Computed values

According to PBE0, monoclinic SrCaSi2N4 [Pc, #7] has a PBE0 band gap of 5.56 eV.
According to PBE0, monoclinic sodium thallium lutetium fluoride (NaTl2LuF6) [C2/m, #12] has a PBE0 band gap of 6.24 eV.
As measured, CuBS2 (I-42d) has an optical gap of 3.61 eV (at an unstated temperature, by diffuse reflectance, on a powder). According to PBE0, tetragonal CuBS2 [I-42d, #122] has a PBE0 band gap of 3.47 eV.
According to PBE0, CaMnO2 [R-3m] has a PBE0 band gap of 4.64 eV.
At the PBE0 level, rhombohedral manganese hafnium oxide (MnHfO3) [R3c, #161] shows a PBE0 band gap of 5.36 eV.
At the PBE0 level, trigonal sodium magnesium sulfide (Na2MgS2) [P-3m1, #164] shows a PBE0 band gap of 4.09 eV.
According to PBE0, calcite-type GaBO3 has a PBE0 band gap of 6.96 eV.
In the lab, CsI (Pm-3m) shows a band gap of 6.2 eV. According to PBE0, CsCl-type CsI [Pm-3m] has a PBE0 band gap of 5.64 eV.
According to PBE0, Rb2KLuBr6 [P21/c] has a PBE0 band gap of 6.60 eV.
According to PBE0, tetragonal CrAsO4 [I4_1md, #109] has a PBE0 band gap of 2.84 eV.
Experimentally, La2O3 (P-3m1) has a band gap of 5.4 eV. According to PBE0, A-La2O3 has a PBE0 band gap of 6.03 eV.
At the PBE0 level, hexagonal AcCl2F [P6_3/mmc, #194] shows a PBE0 band gap of 6.80 eV.
According to PBE0, rhombohedral CoSiF6 [R-3, #148] has a PBE0 band gap of 6.13 eV.
At the PBE0 level, orthorhombic cesium sodium lanthanum arsenide (Cs2NaLaAs2) [Ibam, #72] shows a PBE0 band gap of 2.36 eV.
According to PBE0, Na2Be2Si3O9 [Pnma] has a PBE0 band gap of 7.18 eV.
According to PBE0, trigonal cobalt manganese fluoride (CoMn2F6) [P-31m, #162] has a PBE0 band gap of 5.16 eV.